When monoclinic MgPbSn2Te4 (P2/m, no. 10) ((001) plane strained biaxially by +4.5%) is calculated with PET-MAD-S 1.6 (machine-learned potential), the V/N is 33.2 Å³/atom. We ran r2SCAN+SOC on orthorhombic Hf2ZrAlC4 (Pmmm, no. 47) and found that its V/N is 12.1 Å³/atom. When tetragonal HfSnO4 (I41/amd, no. 141) is calculated with DFT (PBEsol), the V/N is 12.8 Å³/atom. When chalcopyrite magnesium germanium phosphide is calculated with SevenNet-0+D3(BJ) (machine-learned potential), the V/N is 21.8 Å³/atom. In the lab, unstrained Pd (Fm-3m) shows a volume of 14.75 Å³/atom (diffraction). We ran MACE-MPA-0 (machine-learned potential) on face-centered cubic palladium ([111] axis strained uniaxially by -1.6%) and found that its V/N is 15.4 Å³/atom. We ran AM05 on hexagonal Hf2ZrVN4 (P-6m2, no. 187) and found that its V/N is 10.7 Å³/atom. When tetragonal Ag2InAlSe4 (I-4, no. 82) is calculated with hybrid DFT (HSE06), the V/N is 26.5 Å³/atom. We ran SevenNet-0 (machine-learned potential) on tetragonal Pd3Au (I4/mmm, no. 139) (pressurized to 8 GPa) and found that its V/N is 15.4 Å³/atom. We ran SG4 on rhombohedral ordered HgSe0.5Te0.5 (R3m, no. 160) and found that its V/N is 31.7 Å³/atom. When trigonal InAl3N2As2 (P3m1, no. 156) (pressurized to 20 GPa) is calculated with HISS, the V/N is 15.0 Å³/atom. When cubic V6NiPt (Pm-3, no. 200) is calculated with MS1, the V/N is 13.1 Å³/atom. We ran DFT (PBEsol) on tetragonal B2NAs (I-42d, no. 122) and found that its V/N is 9.2 Å³/atom.